Calculated properties

trigonal SnHfSe2Te2 (P3m1), under 3 GPa pressure
functional: rev-vdW-DF2
mean atomic volume: 26.1 Å³ per atom

NbO (Pm-3m)
functional: SCAN
mean atomic volume: 12.4 Å³ per atom
experimental value: volume = 12.44 Å³/atom (diffraction)

AlMn2B2 MAB phase (Cmmm), under biaxial strain of +2.4% in the (001) plane
functional: PET-OMat-S (machine-learned potential)
mean atomic volume: 9.4 Å³ per atom
experimental value: unstrained AlMn2B2 (Cmmm): volume = 9.35 Å³/atom (diffraction)

trigonal GaAgSe2 (P3m1)
functional: DFT (PBEsol)
mean atomic volume: 21.3 Å³ per atom
experimental value: GaAgSe2 (I-42d): volume = 24.26 Å³/atom (diffraction)

monoclinic ScLaO3 (P2/c)
functional: DFT (PBEsol)
remark: without LO-TO splitting
highest-frequency Γ mode without LO–TO splitting: 602 cm⁻¹

Cd4ZnHgSe5Te (Cm), +1.5% uniaxial strain along [001]
functional: DFT (PBEsol)
calculated Eg: 0.00 eV

Zr2Hf2S7Se (Cm), at 8 GPa
functional: CAM-B3LYP
calculated Eg: 3.18 eV

monoclinic Ta3ZrMg5 (C2/m), ordered C2/m structure with 50% unlike-atom pairs
functional: DFT (r2SCAN)
formation energy from the elements: 0.14 eV atom⁻¹